Simulation summary

Within PBEsol, the neutral Li(i) defect in cubic Cu1 Fe4 Mn1 O8 (F-43m) (supercell of 28 atoms) is found to have a DOS within ~0.4 eV of EF of 0.728 states/eV per atom, a spin polarization near EF of -73.57 %, a net spin magnetic moment per cell of 19 Bohr magnetons and a highest spin moment of any atom of 3.549 Bohr magnetons.
Within r2SCAN, Sr6IrRh (Amm2) is found to have a DOS within ~0.4 eV of EF of 0.576 states/eV per atom.
Within HSE06, the neutral V(C) defect (next to 6 Nb) in rhombohedral C4 Nb2 Ti1 W1 (R3m) (supercell of 32 atoms) is found to have a DOS within ~0.4 eV of EF of 0.274 states/eV per atom.
Within rSCAN, the As(Sn) defect in tetragonal Ir2 Sb1 Sn1 Sr1 (P4/nmm) (with 25% arsenic) is found to have a DOS within ~0.4 eV of EF of 0.532 states/eV per atom.
Within r2SCAN, Mg substituting for Sc in Sc2RuNi (Fm-3m) (1 in 16) is found to have a DOS within ~0.4 eV of EF of 0.404 states/eV per atom.
Within PBEsol, the neutral V(Li) defect in rhombohedral Li1 S2 Sn1 (R-3m) (supercell of 28 atoms) is found to have a DOS within ~0.4 eV of EF of 0.339 states/eV per atom.
The Cd(Ni) defect in B20 NiSi (P213) (substituted fraction x = 1/16) was studied in HSE06 (remark: doubtful: the average over energy may be far from the value at the Fermi level itself, and can even change the other way), where its DOS within ~0.4 eV of EF equals 0.302 states/eV per atom.
Ti2RhPtCu2Al2 (P-4m2) was studied in vdW-DF-C09, where its DOS within ~0.4 eV of EF equals 0.555 states/eV per atom.
The neutral V(Ag) defect (next to 6 Ag and 8 Sc) in orthorhombic Ag2 Co1 Sc3 (Cmmm) (supercell of 36 atoms) was studied in PBEsol, where its DOS within ~0.4 eV of EF equals 0.808 states/eV per atom.
The neutral H(i) defect in monoclinic ordered Hf0.75Zr0.25Se1.5Te0.5 (P2/m) (supercell of 24 atoms) was studied in rVV10, where its DOS within ~0.4 eV of EF equals 0.214 states/eV per atom.
Within PBEsol, monoclinic Co7 Ga2 Sc3 (C2/m) is found to have a DOS within ~0.4 eV of EF of 1.121 states/eV per atom, a spin polarization near EF of -33.93 % and a highest spin moment of any atom of 1.109 Bohr magnetons.
Within N12, Heusler NbCo2Al (Fm-3m) is found to have a DOS within ~0.4 eV of EF of 0.544 states/eV per atom, a spin polarization near EF of 10.15 % and a highest spin moment of any atom of 0.976 Bohr magnetons. As measured, it has an ordered moment of 0.67 μB (for Co).